DFT results

Compound & Space group & Case & measured & Functional & Result \\
\hline
La2Cu2Ag & Cmmm & (010) surface plane & - & LDA & work function 3.83 eV \\
ordered inverse spinel zinc orthostannate & P4_122 & - & - & HSE06 & computed direct band gap 3.30 eV; bandgap calculated with spin–orbit coupling (SOC) 3.30 eV \\
CuHf4N3 & R-3m & - & - & r²SCAN & E_form -1.45 eV per atom \\
CaCu5-type LaCu5 & - & - & - & r²SCAN & density ρ 8.13 g/cc; signed distance to the hull of all other phases (positive above) -13 meV per atom; cohesive energy 4.04 eV per atom; density of states at the Fermi level 0.62 per eV per atom \\
PdSi26C27 & F-43m & - & - & r2SCANh & volume per atom 10.4 Å³/atom \\
KMgBi & P4/nmm & - & band gap = 0.02 eV (single crystal, 5.2 K, scanning tunnelling spectroscopy) & HSE06 & computed direct band gap 0.98 eV; bandgap calculated with spin–orbit coupling (SOC) 0.37 eV \\
Zr6Cu7Zn16 & Fm-3m & (100) surface & - & PBEsol & surface energy 1.74 J/m² \\
LaScGe & I4/mmm & - & - & r²SCAN & modulus of rigidity (G) 43 GPa; Young's modulus (Y) 106 GPa \\